HSE06 gives Hf3Zr3GeSi2 in P-62m (under biaxial strain of +0.5% in the (11-20) plane) a volume of 19.7 Å3/atom.
LDA gives Sb2Te3 in R-3m a volume of 30.7 Å3/atom.
r2SCAN gives SrIn2SnO6 in R-3 (+0.5% biaxial strain in the (0001) plane) a volume of 15.8 Å3/atom.
r2SCAN gives VPt7Ge2 in I4/mmm (remark: doubtful) a volume of 15.9 Å3/atom.
HSE06+D3 predicts that CSe2 in P42/mnm has a volume of 35.7 Å3/atom.
PBEsol predicts that Na4C4P3N in Fmm2 (Fmm2 configuration) has a volume of 20.4 Å3/atom.
PET-OMAD-S (machine-learned potential) predicts that Pb3SeTe2 in I4/mmm has a volume of 31.9 Å3/atom.
PBEsol predicts that rutile-type ZrO2 in P42/mnm has a volume of 12.7 Å3/atom. As measured, ZrO2 (P21/c) has a volume of 11.73 Å³/atom (298 K, diffraction).